DFT-r2SCAN predicts that Mn substituting for Ti in TiS (space group P-6m2) (1 in 18) has a lattice constant a of 3.276 Å, a lattice constant c of 3.207 Å, a mean distance from the doped site to its 6 nearest neighbours of 2.517 Å and a change in volume per atom of 0.461 %.
DFT-r2SCAN gives Y3PtPd2In3 (space group P31m) a lattice constant a of 7.653 Å and a lattice constant c of 3.868 Å.
DFT-r2SCAN gives the Sr-Ir-Au-In compound Sr2IrAuIn4 (space group #38) a lattice constant a of 7.937 Å, a lattice constant b of 4.509 Å, a lattice constant c of 11.18 Å, a density of 8.501 g/cm³, a mean distance to the nearest neighbour of 2.877 Å and a shortest distance between two atoms of 2.765 Å.
DFT-PBEsol gives the Ta-Co compound Ta5Co (space group #12) a lattice constant a of 10.12 Å, a lattice constant b of 3.256 Å, a lattice constant c of 6.290 Å, a density of 16.27 g/cm³, a mean distance to the nearest neighbour of 2.730 Å and a β of the conventional cell of 108.4 °.
DFT-r2SCAN gives ScPdSi (space group P-6m2) a lattice constant a of 4.244 Å, a lattice constant c of 6.373 Å, a density of 5.996 g/cm³, a mean distance to the nearest neighbour of 2.594 Å and a shortest distance between two atoms of 2.468 Å.
DFT-PBEsol gives La at the Mo position (12-fold site) in molybdenum boride Mo3B2 (space group #127) (on 1 of 18 sublattice sites) a lattice constant a of 6.054 Å, a lattice constant c of 3.151 Å, a mean distance from the doped site to its 12 nearest neighbours of 2.724 Å and a change in volume per atom of 3.205 %.
DFT-r2SCAN predicts that Ge at the Sb position in scandium bismuth antimonide Sc4BiSb2 (space group #122) (on 1 of 8 sublattice sites) has a lattice constant a of 8.758 Å, a lattice constant c of 8.642 Å, a mean distance from the doped site to its 8 nearest neighbours of 2.898 Å and a change in volume per atom of -1.073 %.
DFT-r2SCAN gives the Ca-Ag-Zn compound Ca3Ag7Zn2 (space group #166) a lattice constant a of 5.660 Å, a lattice constant c of 26.78 Å, a density of 6.746 g/cm³, a mean distance to the nearest neighbour of 2.839 Å and a shortest distance between two atoms of 2.676 Å.
DFT-PBEsol predicts that the Ir-Ni-Cu compound IrNi3Cu2 (space group #164) has a lattice constant a of 5.036 Å, a lattice constant c of 6.204 Å, a density of 12.07 g/cm³, a mean distance to the nearest neighbour of 2.497 Å and a mean distance from Ni to its 12 nearest neighbours of 2.520 Å.
DFT-r2SCAN gives Cu2 Mg1 S4 Sb1 (space group #121) a lattice constant a of 5.577 Å and a lattice constant c of 10.96 Å.
DFT-r2SCAN predicts that Lu substituting for Sc in ScRhCu4 (space group F-43m) (1 in 4) has a lattice constant a of 6.839 Å, a mean distance from the doped site to its 16 nearest neighbours of 2.889 Å and a change in volume per atom of 1.042 %.
r2SCAN+D3(BJ) predicts that Al3 Ga5 Se5 Te3 (space group #156) has a lattice constant a of 3.876 Å and a lattice constant c of 33.11 Å.
DFT-r2SCAN gives Fe at the Ti position in C54 TiSi2 (on 1 of 12 sublattice sites) a lattice constant a of 4.738 Å, a lattice constant b of 8.173 Å, a lattice constant c of 8.497 Å, a mean distance from the doped site to its 10 nearest neighbours of 2.617 Å and a change in volume per atom of -1.763 %.
DFT-r2SCAN gives Cd at the Al position in Mo-Ru-Al compound Mo5RuAl2 (space group #115) (on 1 of 8 sublattice sites) a lattice constant a of 4.928 Å, a lattice constant c of 4.956 Å, a mean distance from the doped site to its 12 nearest neighbours of 2.808 Å and a change in volume per atom of 0.911 %.
DFT-PBEsol predicts that a sheet of Ge1 Te1 has a lattice constant a of 4.615 Å, a lattice constant b of 8.582 Å and a height between the outermost atoms of 3.432 Å.
DFT-r2SCAN gives V substituting for Ni in FePt2Ni (space group P4/mmm) (1 in 8) (remark: doubtful) a lattice constant a of 3.852 Å, a lattice constant c of 3.668 Å, a mean distance from the doped site to its 12 nearest neighbours of 2.694 Å and a change in volume per atom of 0.584 %.
DFT-r2SCAN gives the Ba-Au-Ag-Sn compound Ba2AuAg3Sn4 (space group #115) a lattice constant a of 4.843 Å and a lattice constant c of 11.40 Å.
r2SCAN+D3(BJ) predicts that Cl1 H2 I3 Y2 (space group #156) has a lattice constant a of 3.928 Å and a lattice constant c of 14.86 Å.
HSE06+D3 predicts that LiAlP2S6 (space group C2/c) has a lattice constant a of 6.747 Å, a lattice constant b of 10.28 Å, a lattice constant c of 11.96 Å, a density of 2.316 g/cm³, a mean distance to the nearest neighbour of 2.114 Å and a β of the conventional cell of 95.04 °. Measurements on it find a = 6.783, b = 10.365, c = 11.776 Å (on the paper's own axes).
DFT-r2SCAN gives Al at the Si position in palladium silicide Pd2Si (space group #225) (on 1 of 8 sublattice sites) a lattice constant a of 5.693 Å, a mean distance from the doped site to its 8 nearest neighbours of 2.508 Å and a change in volume per atom of 0.426 %.
DFT-r2SCAN predicts that Cu at the Zn position in LN-type ZnTiO3 (on 1 of 8 sublattice sites) has a lattice constant a of 5.086 Å, a lattice constant c of 13.76 Å, a mean distance from the doped site to its 6 nearest neighbours of 2.094 Å and a change in volume per atom of -0.057 %.
DFT-r2SCAN gives Ni6 Se1 Sn1 Te1 (space group #107) a lattice constant a of 3.734 Å, a lattice constant c of 18.56 Å, a density of 8.696 g/cm³, a mean distance to the nearest neighbour of 2.458 Å and a shortest distance between two atoms of 2.319 Å.
DFT-PBEsol predicts that Ta at the Ni position in barium nickel oxide BaNiO3 (space group #186) (on 1 of 6 sublattice sites) has a lattice constant a of 5.642 Å, a lattice constant c of 4.848 Å, a mean distance from the doped site to its 6 nearest neighbours of 1.992 Å and a change in volume per atom of 3.150 %.
DFT-r2SCAN predicts that Si at the Sb position (site 3 of 4) in indium gallium antimonide In5Ga2Sb7 (space group #119) (on 1 of 14 sublattice sites) has a lattice constant a of 4.502 Å, a lattice constant c of 45.17 Å, a mean distance from the doped site to its 4 nearest neighbours of 2.599 Å and a change in volume per atom of -1.959 %.
r2SCAN+rVV10 gives 1T-PdSe2 a lattice constant a of 3.750 Å and a lattice constant c of 4.901 Å.
DFT-r2SCAN predicts that Cd at the Au position in purple plague (AuAl2) (on 1 of 8 sublattice sites) has a lattice constant a of 6.034 Å, a mean distance from the doped site to its 8 nearest neighbours of 2.702 Å and a change in volume per atom of 1.408 %.
DFT-r2SCAN predicts that Al at the Si position (site 2 of 3) in yttrium ruthenium iridium silicide Y2RuIr3Si4 (space group #21) (on 1 of 12 sublattice sites) has a lattice constant a of 5.866 Å, a lattice constant b of 5.877 Å, a lattice constant c of 9.665 Å, a mean distance from the doped site to its 4 nearest neighbours of 2.480 Å and a change in volume per atom of 0.461 %.
DFT-r2SCAN gives Br at the S position in scandium indium sulfide Sc2InS (space group #166) (on 1 of 7 sublattice sites) a lattice constant a of 3.585 Å, a lattice constant c of 22.75 Å, a mean distance from the doped site to its 6 nearest neighbours of 2.714 Å and a change in volume per atom of 1.056 %.
DFT-r2SCAN gives Ag at the Ni position in Ir-Co-Ni-Al compound Ir2CoNiAl4 (space group #123) (on 1 of 4 sublattice sites) a lattice constant a of 4.212 Å, a lattice constant c of 5.834 Å, a mean distance from the doped site to its 8 nearest neighbours of 2.663 Å and a change in volume per atom of 1.738 %.
DFT-r2SCAN predicts that Zn at the Ga position in Sc-Ga-Al compound ScGaAl (space group #187) (on 1 of 12 sublattice sites) has a lattice constant a of 4.350 Å, a lattice constant c of 3.241 Å, a mean distance from the doped site to its 3 nearest neighbours of 2.480 Å and a change in volume per atom of -0.073 %.
DFT-PBEsol predicts that the ruthenium nitride RuN2 (space group #58) has a lattice constant a of 4.061 Å, a lattice constant b of 4.858 Å, a lattice constant c of 2.673 Å, a density of 8.128 g/cm³, a mean distance to the nearest neighbour of 1.575 Å and a shortest distance between two atoms of 1.341 Å. In experiments on RuN2 (Pnnm), a = 4.073, b = 4.888, c = 2.707 Å (on the paper's own axes).
DFT-r2SCAN gives the Ta-Nb-Pd compound Ta3Nb3Pd2 (space group #155) a lattice constant a of 7.313 Å, a lattice constant c of 8.960 Å, a density of 12.42 g/cm³, a mean distance to the nearest neighbour of 2.657 Å and a mean distance from Pd to its 12 nearest neighbours of 2.891 Å.